Calculations on a sheet of Mo2S3Se (both in-plane lattice constants changed by +2%) with vdW-DF-cx (remark: doubtful) yield an E_vac − E_VBM of 6.03 eV.

With HSE06@PBE, we obtain for corundum-type diindium trioxide (space group No. 167) a calculated band-gap energy of 2.40 eV. Experiment gives In2O3 (R-3c) a band gap of 3.0 eV (corundum type, approximate).

Calculations on NaPt3C (space group No. 191) with SevenNet-0 (machine-learned potential) yield a minimum optical phonon frequency ω_min at the Γ point (imaginary modes negative) of -141.8 cm⁻¹.

With PET-OMat-S (machine-learned potential), we obtain for Y4Sc3AlN8 (space group No. 10) a compression modulus of 168 GPa.

With GGA-PBE, we obtain for HfSn3O6 (space group No. 123) (remark: doubtful: it includes the strain energy of another functional's geometry) a formation enthalpy of -1.79 eV per atom.

With vdW-DF-cx, we obtain for ZrTi3N4Cl4 (space group No. 35) a calculated band-gap energy of 0.80 eV.

With GGA-PBEsol, we obtain for TiO2 (space group P21/c) (on the lattice of HfO2) a calculated direct band gap of 2.477 eV. As measured, unstrained TiO2 (anatase, I41/amd) has a smallest direct gap of 3.98 eV (experiment quoted from earlier work).

Calculations on FeCoNi (space group Imm2) (-1% uniaxial strain along [010]) with GGA-PBEsol yield a DOS near EF (about ±0.2 eV) of 1.135 states/eV per atom, an avg. Fermi velocity vF of 2.442 10⁵ m/s, a spin polarization near the Fermi level of -67.75 %, a maximum spin magnetic moment on a single atom of 2.516 μB, an elastic strain energy of 0.514 meV atom⁻¹ and a uniaxial stress (tension positive) of -1.544 GPa.

With GGA-PBEsol, we obtain for BiTaS4 (space group No. 187) (remark: doubtful: it includes the strain energy of another functional's geometry) a formation enthalpy of -0.42 eV per atom.

With SevenNet-0 (machine-learned potential), we obtain for Hf3NbO8 (space group No. 115) a formation enthalpy of -3.22 eV per atom.

With GGA-PBE, we obtain for V3Ga (space group Pm-3n) (on the lattice of Nb3Ga) (remark: doubtful) a magnetization M of 0.48 Bohr magnetons per atom.

Calculations on Hf3O8 (space group No. 65) with PW91 yield a calculated band-gap energy of 0.00 eV.